First-principles data

iridarsenite (IrAs<sub>2</sub>) by r2SCAN-L → a 6.131 Å, length of lattice vector b 6.140 Å, unit cell dimension c 6.231 Å, angle β between lattice vectors a and c 112.88 degrees [experiment: a = 6.055, b = 6.072, c = 6.159 Å (powder, on the paper's own axes)]
defect chalcopyrite ZnGa<sub>2</sub>Se<sub>4</sub> [No. 82] by revPBE+D3 → a 5.480 Å, unit cell dimension c 10.839 Å [experiment: a = 5.496, c = 10.99 Å (defect chalcopyrite, 298 K, structure uncertain)]
scheelite-type CaMoO<sub>4</sub> by DFT-r2SCAN → a 5.227 Å, unit cell dimension c 11.380 Å [experiment: a = 5.226, c = 11.43 Å (scheelite, 298 K, X-ray diffraction)]
α-Cd<sub>3</sub>P<sub>2</sub> [No. 137] by DFT-HSE06 → a 8.802 Å, unit cell dimension c 12.364 Å [experiment: a = 8.764 Å (tetragonal)]
β-PbO<sub>2</sub> by r2SCAN0 → a 4.926 Å, unit cell dimension c 3.346 Å [experiment: a = 4.946, c = 3.379 Å (rutile)]
rock-salt TmAs [No. 225] by DFT-PBE → a 5.740 Å [experiment: a = 5.711 Å (NaCl type)]
Pr<sub>2</sub>Te<sub>4</sub>O<sub>11</sub> [No. 15] by revPBE → a 13.030 Å, length of lattice vector b 5.384 Å, unit cell dimension c 17.337 Å, angle β between lattice vectors a and c 102.15 degrees
Ba<sub>2</sub>YInTe<sub>5</sub> [No. 36] by BLYP → a 4.664 Å, length of lattice vector b 21.176 Å, unit cell dimension c 14.750 Å [experiment: a = 4.514, b = 20.087, c = 14.093 Å (153 K, diffraction, on the paper's own axes)]
UB<sub>4</sub> [No. 127] by revPBE+D3 → a 6.941 Å, unit cell dimension c 3.903 Å [experiment: a = 7.075, c = 3.979 Å (UB4 type, X-ray diffraction)]
C15 GdRh<sub>2</sub> by r2SCAN+D3 → a 7.483 Å [experiment: a = 7.525 Å (MgCu2 type)]
RbSn<sub>2</sub>Br<sub>5</sub> [No. 140] by r2SCAN+D3 → a 8.383 Å, unit cell dimension c 14.723 Å [experiment: a = 8.433, c = 14.735 Å (tetragonal, (NH4)Pb2Br5 type, 295 K, neutron powder diffraction)]
KIO4 [I41/a] by r2SCANh → a 5.737 Å, unit cell dimension c 12.427 Å [experiment: a = 5.726, c = 12.607 Å (single crystal, 297 K, single-crystal X-ray diffraction)]
1T-PtS2 [P-3m1] by DFT-PBE (remark: it relaxed far from the starting structure) → a 3.576 Å, unit cell dimension c 6.492 Å [experiment: a = 3.542, c = 5.043 Å (CdI2 type, single crystal)]
Fe3P [I-4] by DFT-PBEsol → a 8.896 Å, unit cell dimension c 4.313 Å [experiment: a = 9.1, c = 4.45 Å (tetragonal)]
NaInO<sub>2</sub> [No. 166] by SCAN → a 3.233 Å, unit cell dimension c 16.208 Å [experiment: a = 3.235, c = 16.35 Å (CsCl2I type)]
zircon-type YbPO<sub>4</sub> by r2SCAN+D3 → a 6.802 Å, unit cell dimension c 5.957 Å [experiment: a = 6.824, c = 5.98 Å (zircon)]
hexagonal Pd<sub>2</sub>Si by optB88-vdW → a 6.527 Å, unit cell dimension c 3.540 Å [experiment: a = 6.496, c = 3.433 Å (Fe2P type)]
Heusler Co<sub>2</sub>FeGe by rVV10 → a 5.766 Å [experiment: a = 5.743 Å (powder X-ray diffraction)]
YAg [Pm-3m] by B3LYP → a 3.681 Å [experiment: a = 3.62 Å (CsCl type, 298 K)]
delafossite CuGaO<sub>2</sub> [No. 166] by revPBE+D3 → a 2.976 Å, unit cell dimension c 17.319 Å [experiment: a = 2.977, c = 17.171 Å (delafossite)]
half-Heusler TiNiSb by revPBE → a 5.987 Å [experiment: a = 5.878 Å (diffraction)]
Tl<sub>3</sub>TaS<sub>4</sub> [No. 217] by DFT-HSE06 → a 7.804 Å [experiment: a = 7.67 Å (diffraction)]
alpha-AgGaO2 [R-3m] by rev-vdW-DF2 → a 3.012 Å, unit cell dimension c 18.690 Å [experiment: a = 2.989, c = 18.523 Å (3-layer polytype, powder XRD)]
Ba4Ga4SnSe12 [P-421c] by MS2 → a 13.767 Å, unit cell dimension c 6.508 Å [experiment: a = 13.607, c = 6.51 Å (tetragonal)]